First-principles data

r²SCANh run on PbLa3Mo6O24 [No. 1] finished: average volume per atom = 14.9 Å^3/atom
r²SCAN run on ZrSF2 [No. 51] finished: average volume per atom = 17.5 Å^3/atom
r²SCAN run on Ti8C7 [No. 2] finished: average volume per atom = 10.8 Å^3/atom
r²SCAN run on MgTi3CN3 [Pm-3m] finished: average volume per atom = 9.6 Å^3/atom
r²SCAN+rVV10 run on Sn3Sb2SeI4 [No. 160] finished: average volume per atom = 36.3 Å^3/atom
r²SCAN run on Rb3MnRh2Sn4O14 [P-1] finished: average volume per atom = 16.6 Å^3/atom
r²SCAN run on BiSbO3 [No. 33] finished: average volume per atom = 17.7 Å^3/atom
r²SCAN+rVV10 run on magnesium thioaluminate [No. 166] finished: average volume per atom = 20.5 Å^3/atom [experiment: MgAl2S4 (Pnma): volume = 19.10 Å³/atom (diffraction)]